Calculated properties

[LDA] vacancy-ordered double perovskite rubidium hexachlorostannate: atomic volume = 25.9 Å^3/atom; vs experiment: volume 28.94 Å³/atom (diffraction)
[PBEsol] hexagonal diamond silicon, under uniaxial strain of +1.5% in the [11-20] direction: atomic volume = 20.2 Å^3/atom; vs experiment: unstrained Si (Fd-3m): volume 20.02 Å³/atom (diffraction)
[HSE06] rhombohedral Ba2CuO2Cl (R-3m, no. 166), under uniaxial strain of +1% in the [0001] direction: computed lowest direct band-gap energy E_dir = 3.967 eV
[r2SCAN] rock-salt strontium sulfide (Fm-3m, no. 225): atomic volume = 27.6 Å^3/atom; vs experiment: volume 27.14 Å³/atom (diffraction)
[SCAN] alpha-tin (Fd-3m, no. 227), under uniaxial strain of -0.8% in the [110] direction: computed E_gap = 0.00 eV; vs experiment: unstrained Sn (α, Fd-3m): band gap 0.0 eV (0 K)
[PET-OMat-S+D3(BJ) (machine-learned potential)] zinc-blende indium phosphide, under uniaxial strain of -2% in the [111] direction (remark: without LO-TO splitting): top zone-centre optical mode = 302 cm^-1; vs experiment: unstrained InP (zinc blende (B3), F-43m): highest zone-centre phonon 306.9 cm⁻¹ (confocal micro-Raman)
[PET-OMat-S (machine-learned potential)] CsCl-type ruthenium aluminide, (111) plane strained biaxially by -2.25%: atomic volume = 13.2 Å^3/atom; vs experiment: unstrained RuAl (Pm-3m): volume 13.39 Å³/atom (diffraction)
[AM05] trigonal TaVN (P3m1, no. 156), constrained to the TaNbN lattice: mean density of states in a window of roughly ±0.2 eV centred on E_F = 0.502 states/eV per atom, average Fermi velocity = 4.315 10⁵ m/s
[PBEsol] GaAlN2 (I-42d): direction-averaged hole mass m_h (harmonic mean) = 0.532 mₑ, polycrystalline shear modulus in the Voigt-Reuss-Hill approximation = 112.4 GPa, E_Hill = 282.8 GPa, elastic stiffness c11 = 278.3 GPa, elastic stiffness c12 = 152.4 GPa
[EAM (force field)] cubic Ta (tantalum) (Im-3m, no. 229), at 12 GPa: atomic volume = 17.1 Å^3/atom; vs experiment: Ta (Im-3m) at ambient pressure: volume 18.06 Å³/atom (diffraction)
[LAK] antiperovskite Ca3NBi (Pm-3m): atomic volume = 24.0 Å^3/atom; vs experiment: volume 23.36 Å³/atom (diffraction)
[LDA] zhangpeishanite (BaFCl): atomic volume = 21.7 Å^3/atom; vs experiment: volume 23.25 Å³/atom (diffraction)